{"compound": "YSc2InN4", "space_group": "R3m", "method": "PBE", "volume [Å3/atom]": 13}
{"compound": "Sr2SnS4", "space_group": "Ama2", "system": "-2.4% biaxial strain in the (010) plane", "expt.": "unstrained Sr2SnS4 (Ama2): volume 26.61 Å³/atom (diffraction)", "method": "MACE-MPA-0 (machine-learned potential)", "volume [Å3/atom]": 27}
{"compound": "germanium carbide (GeC)", "space_group": "P63/mmc", "system": "at 0.5 GPa", "method": "r²SCAN+D3(BJ)", "volume [Å3/atom]": 16}
{"compound": "NaBiZr2O6", "space_group": "P4/mmm", "method": "PBE", "volume [Å3/atom]": 14}
{"compound": "BaCaLuAsO6", "space_group": "P42/mmc", "system": "+1% biaxial strain in the (001) plane", "method": "PET-OMat-S (machine-learned potential)", "volume [Å3/atom]": 13}
{"compound": "Zn4S3Te", "space_group": "P3m1", "method": "MACE-MPA-0 (machine-learned potential)", "volume [Å3/atom]": 22}
{"compound": "TaAl5", "space_group": "P6322", "method": "r2SCAN", "volume [Å3/atom]": 16}
{"compound": "In3GaTe2Se2", "space_group": "Cm", "system": "-1.5% uniaxial strain along [100]", "method": "LDA", "volume [Å3/atom]": 30}
{"compound": "YScInN3", "space_group": "P3m1", "method": "PBE", "volume [Å3/atom]": 13}
{"compound": "rhombohedral Sb", "space_group": "R-3m", "expt.": "volume 30.20 Å³/atom (diffraction)", "method": "PBE", "volume [Å3/atom]": 32}
{"compound": "rock salt silver fluoride", "expt.": "volume 14.89 Å³/atom (diffraction)", "method": "MACE-MPA-0 (machine-learned potential)", "volume [Å3/atom]": 16}
{"compound": "silica (SiO2)", "space_group": "I4/mmm", "expt.": "SiO2 (P3121): volume 12.58 Å³/atom (diffraction)", "method": "PBEsol", "volume [Å3/atom]": 18}
{"compound": "Pb2ZrNbO6", "space_group": "Fm-3m", "method": "SevenNet-0 (machine-learned potential)", "volume [Å3/atom]": 14}
{"compound": "Li3Ag2F5", "space_group": "Immm", "system": "-0.8% biaxial strain in the (001) plane", "method": "PBEsol", "volume [Å3/atom]": 10}
{"compound": "Li3V3NbO8", "space_group": "C2/m", "system": "-3% biaxial strain in the (001) plane", "method": "PET-OMat-S (machine-learned potential)", "volume [Å3/atom]": 10}
{"compound": "La3Y3TaNbSe14", "space_group": "P1", "method": "PBEsol", "volume [Å3/atom]": 25}
{"compound": "SnSbCl", "space_group": "P3m1", "system": "at 2 GPa", "method": "r²SCAN+D3(BJ)", "volume [Å3/atom]": 29}
{"compound": "antiperovskite Ca3PbO", "system": "at 1 GPa", "expt.": "Ca3PbO (Pm-3m) at ambient pressure: volume 22.77 Å³/atom (diffraction)", "method": "PET-OMAD-S (machine-learned potential)", "volume [Å3/atom]": 22}
{"compound": "Cd2HfZrO6", "space_group": "Fm-3m", "method": "r2SCAN", "volume [Å3/atom]": 14}
{"compound": "Ta2Se5", "space_group": "Cmmm", "system": "at 2 GPa", "method": "PBE", "volume [Å3/atom]": 28}
{"compound": "Sr2HfSnO6", "space_group": "I4/m", "method": "PBE", "volume [Å3/atom]": 14}
{"compound": "TaNb5C6", "space_group": "P-6", "method": "r2SCAN", "volume [Å3/atom]": 12}
{"compound": "Li2BiNbO6", "space_group": "R3", "method": "revPBE", "volume [Å3/atom]": 12}
{"compound": "InGaAlP3", "space_group": "P3m1", "method": "PET-OMat-S (machine-learned potential)", "volume [Å3/atom]": 23}
{"compound": "K2AuF5", "space_group": "Cmcm", "method": "PBE+D3(BJ)", "volume [Å3/atom]": 23}
{"compound": "CsFeS2", "space_group": "Immm", "system": "-1.5% biaxial strain in the (001) plane", "expt.": "unstrained CsFeS2 (Immm): volume 28.79 Å³/atom (diffraction)", "method": "PBE", "volume [Å3/atom]": 29}
{"compound": "Sn2Si3", "space_group": "Imm2", "method": "GFN1-xTB (tight binding)", "volume [Å3/atom]": 26}
{"compound": "alpha-titanium nitride bromide", "expt.": "volume 18.26 Å³/atom (diffraction)", "method": "PET-OMAD-S+D3(BJ) (machine-learned potential)", "volume [Å3/atom]": 17}
{"compound": "iridium (Ir)", "expt.": "volume 14.15 Å³/atom (diffraction)", "method": "PBEsol", "volume [Å3/atom]": 14}
{"compound": "CdZnO2", "space_group": "Cm", "system": "-3% biaxial strain in the (001) plane", "method": "MACE-MPA-0 (machine-learned potential)", "volume [Å3/atom]": 14}
{"compound": "hcp cobalt", "expt.": "volume 11.08 Å³/atom (diffraction)", "method": "PBE", "volume [Å3/atom]": 11}
{"compound": "Sc2InAl2N5", "space_group": "I4/mmm", "system": "+2% uniaxial strain along [001]", "method": "MACE-MPA-0+D3(BJ) (machine-learned potential)", "volume [Å3/atom]": 11}